{"compound": "Pd2V", "space_group": "Immm", "system": "[001] axis strained by -2.4%, remaining dimensions unchanged", "method": "MEAM (force field)", "lowest Γ-point phonon frequency excluding acoustic modes (imaginary reported as negative) [1/cm]": 143.2}
{"compound": "LuGaCO", "space_group": "R-3m", "method": "SevenNet-l3i5+D3(BJ) (machine-learned potential)", "lowest Γ-point phonon frequency excluding acoustic modes (imaginary reported as negative) [1/cm]": 65.76}
{"compound": "RhZrHf2", "space_group": "P4/mmm", "system": "ε_[110] = +0.8%, uniaxial", "method": "PET-MAD-S 1.6 (machine-learned potential)", "lowest Γ-point phonon frequency excluding acoustic modes (imaginary reported as negative) [1/cm]": 82.76}
{"compound": "RbLiSO4", "space_group": "F-43m", "method": "PBEsol", "lowest Γ-point phonon frequency excluding acoustic modes (imaginary reported as negative) [1/cm]": -91.00, "orientationally averaged electronic relative permittivity ε_r,∞": 2.208, "long-wavelength index of refraction (isotropic average)": 1.486, "birefringence Δn (n_e − n_o)": 0.000}
{"compound": "Ca6TiS8", "space_group": "Fm-3m", "method": "PBEsol", "lowest Γ-point phonon frequency excluding acoustic modes (imaginary reported as negative) [1/cm]": 102.6, "orientationally averaged electronic relative permittivity ε_r,∞": 5.843, "long-wavelength index of refraction (isotropic average)": 2.417, "birefringence Δn (n_e − n_o)": 0.000}
{"compound": "Ti2Ir3Al", "space_group": "P4/mmm", "method": "PBEsol", "lowest Γ-point phonon frequency excluding acoustic modes (imaginary reported as negative) [1/cm]": 72.59}
{"compound": "A15 AuTa3", "system": "under biaxial strain of +1% in the (001) plane", "method": "HSE12", "lowest Γ-point phonon frequency excluding acoustic modes (imaginary reported as negative) [1/cm]": 74.22}
{"compound": "Re2As3P5", "space_group": "P1", "method": "r2SCAN", "lowest Γ-point phonon frequency excluding acoustic modes (imaginary reported as negative) [1/cm]": 115.2}
{"compound": "2H-MoTe2", "space_group": "P63/mmc", "system": "-1% uniaxial strain along [1-100]", "observed": "unstrained MoTe2 (P63/mmc): thermal conductivity = 19 W/(m K) (single crystal, in the basal plane, 300 K, beam-offset TDTR), thermal conductivity = 2.5 W/(m K) (single crystal, along c, 300 K, TDTR)", "method": "rVV10", "lowest Γ-point phonon frequency excluding acoustic modes (imaginary reported as negative) [1/cm]": 22.73, "mean κ_lat (T = 300 K) [W m⁻¹ K⁻¹]": 14.48, "lattice thermal conductivity perpendicular to the c axis at 300 K [W m⁻¹ K⁻¹]": 20.54, "c-axis κ_lat at 300 K [W m⁻¹ K⁻¹]": 2.377, "average lattice thermal conductivity of the isotopically pure crystal at 300 K [W m⁻¹ K⁻¹]": 15.38}
{"compound": "CuSrO2", "space_group": "P4/mmm", "system": "constrained to the CaCuO2 lattice", "method": "PBEsol", "lowest Γ-point phonon frequency excluding acoustic modes (imaginary reported as negative) [1/cm]": 154.7}
{"compound": "Rb5AuO2Te", "space_group": "P4/mmm", "method": "PBEsol", "lowest Γ-point phonon frequency excluding acoustic modes (imaginary reported as negative) [1/cm]": 44.40, "orientationally averaged electronic relative permittivity ε_r,∞": 3.483, "mean κ_lat (T = 300 K) [W m⁻¹ K⁻¹]": 0.830, "lattice thermal conductivity perpendicular to the c axis at 300 K [W m⁻¹ K⁻¹]": 0.803, "c-axis κ_lat at 300 K [W m⁻¹ K⁻¹]": 0.885, "average lattice thermal conductivity of the isotopically pure crystal at 300 K [W m⁻¹ K⁻¹]": 0.833}
{"compound": "Ta2O5", "space_group": "Pmmn", "system": "on the lattice of V2O5", "method": "PET-MAD-S 1.6+D3(BJ) (machine-learned potential)", "lowest Γ-point phonon frequency excluding acoustic modes (imaginary reported as negative) [1/cm]": 44.55}